Simulation summary

## HfTaCS (P-6m2)
PET-MAD-S 1.6 (machine-learned potential) results
elastic modulus C44: 134.1 GPa
Voigt-Reuss-Hill Poisson ratio ν_VRH: 0.240
longitudinal wave velocity of the polycrystalline aggregate: 5.335 km s⁻¹
shear sound speed (polycrystalline): 3.120 km s⁻¹
Debye temperature from elastic constants: 425.6 K

## diarsenic triselenide (P-3m1, trigonal), P = 4 GPa
vdW-DF2 results
calculated energy band gap: 0.24 eV
observed: As2Se3 (amorphous) at ambient pressure: optical gap 1.76 eV (300 K, liquid quenched)

## 1T-platinum disulphide
HSE06+D3 results
average volume per atom: 18.5 A^3/atom
observed: volume 18.26 Å³/atom (diffraction)

## Cd2Si2PSb3 (C2)
DFT-PBEsol results
average volume per atom: 27.2 A^3/atom

## Pd5Sn (C2/m, monoclinic)
DFT-r2SCAN results
DOS near EF (about ±0.2 eV): 0.615 states/eV per atom

## Cu3Al (I4/mmm)
DFT-PBEsol results
E_f: -0.20 eV/atom
observed: Cu3Al (phase not stated): formation enthalpy -16.8 kcal/mol (298 K)

## Cs2AgScBr6 (Fm-3m, cubic)
DFT-r2SCAN results
E_f: -1.87 eV/atom

## Mg2Sc4Pd3Zn3 (Imm2, orthorhombic)
HISS results
DOS near EF (about ±0.4 eV): 0.432 states/eV per atom

## ScTiCu2 (Pmma, orthorhombic)
DFT-r2SCAN results
remark: doubtful: it includes the strain energy of another functional's geometry
E_f: -0.15 eV/atom

## LiAgSc2Te4 (I-4, tetragonal)
DFT-PBEsol results
calculated lowest direct band-gap energy E_dir: 1.814 eV

## CoCu2In (P4/mmm, tetragonal)
MACE-MPA-0 (machine-learned potential) results
K0: 120 GPa

## W2VC2Si (Amm2, orthorhombic)
DFT-PBEsol results
calculated energy band gap: 0.00 eV

## ZrIn3 (I4/mmm, tetragonal)
DFT (LDA) results
average volume per atom: 20.9 A^3/atom

## La3Y2Si2O12 (C2/m)
WC results
remark: doubtful: it includes the strain energy of another functional's geometry
E_f: -3.28 eV/atom

## TiNbVW (F-43m), +0.75% biaxial strain in the (001) plane
DFT-PBEsol results
average volume per atom: 15.6 A^3/atom

## KScSe2 (R-3m, rhombohedral)
DFT-PBEsol results
lowest optical phonon frequency at Γ (imaginary shown as negative): 107.1 1/cm
orientation-averaged phonon thermal conductivity at 300 K: 4.919 W m⁻¹ K⁻¹
lattice contribution to the thermal conductivity normal to the c axis at 300 K: 5.661 W m⁻¹ K⁻¹
lattice contribution to the c-axis thermal conductivity at 300 K: 3.433 W m⁻¹ K⁻¹
Tr(κL)/3 at 300 K with zero isotopic mass variance: 5.047 W m⁻¹ K⁻¹

## Ti3NiRh2 (P4/mmm, tetragonal)
DFT-r2SCAN results
ρ: 7.920 g/cm^3
average nearest-neighbor distance: 2.634 Å
unit-cell parameter a: 2.986 Å
c: 9.598 Å
mean distance between the nickel site and the 8 closest atoms: 2.591 Å

## Mg2Y3Sn (P-3m1, trigonal)
DFT-HSE06 results
average volume per atom: 26.6 A^3/atom

## Tl3SbS3 (Cm, monoclinic)
DFT-PBEsol results
E_f: 0.04 eV/atom

## zinc dioxide (Pa-3, cubic), under biaxial strain of +0.5% in the (110) plane
r2SCAN+D4 results
remark: without LO-TO splitting
highest-frequency Γ mode without LO–TO splitting: 883 1/cm

## FeB-type manganese monoboride (Pnma, orthorhombic), (100) in-plane biaxial strain of +2%, no out-of-plane cell relaxation
PET-OMat-S (machine-learned potential) results
remark: without LO-TO splitting
highest-frequency Γ mode without LO–TO splitting: 709 1/cm

## ordered AlP0.5Sb0.5 (R3m, rhombohedral)
DFT-PBEsol results
average volume per atom: 24.5 A^3/atom

## ordered Al0.25In0.5Ga0.25OF (Cm, monoclinic)
DFT-PBEsol results
average volume per atom: 13.4 A^3/atom

## InGa2PBi2 (I-4m2)
DFT-PBEsol results
calculated energy band gap: 0.00 eV

## Pd3Zn (Pm-3m, cubic)
DFT-PBEsol results
DOS near EF (about ±0.2 eV): 1.018 states/eV per atom
average Fermi velocity: 3.644 10⁵ m/s

## YLuSi2O7 (C2)
SevenNet-l3i5 (machine-learned potential) results
G_VRH: 62.14 GPa
Young's modulus (Voigt–Reuss–Hill average): 163.1 GPa
ω_max(Γ) of the simulation cell: 1045 1/cm
energy relative to the composition-weighted average of Y2Si2O7 and Lu2Si2O7 in their C2/m forms: -0.448 meV atom⁻¹
Voigt-Reuss-Hill Poisson ratio ν_VRH: 0.312
longitudinal wave velocity of the polycrystalline aggregate: 6.745 km s⁻¹

## CaZr2TeO8 (Cmmm), +1.5% biaxial strain in the (001) plane
DFT-PBEsol results
strain-induced change in total energy: 5.330 meV atom⁻¹
average in-plane normal stress (+ tensile, − compressive): 4.389 GPa

## Lu2AsBi (R-3m, rhombohedral), under biaxial strain of +2.4% in the (0001) plane
DFT-HSE06 results
lowest optical phonon frequency at Γ (imaginary shown as negative): 79.75 1/cm

## CsH2N (Cm, monoclinic), under biaxial strain of +2% in the (100) plane
DFT-PBEsol results
calculated lowest direct band-gap energy E_dir: 1.944 eV

## Ta2V2WCr (P4mm)
DFT-r2SCAN results
average volume per atom: 15.0 A^3/atom

## Rb3Cr3SeS5 (Cm, monoclinic)
DFT-r2SCAN results
magnetic moment: 0.75 Bohr magnetons per atom

## Ge2Si3C3 (Pm, monoclinic)
MS-B86bl results
E_f: 0.26 eV/atom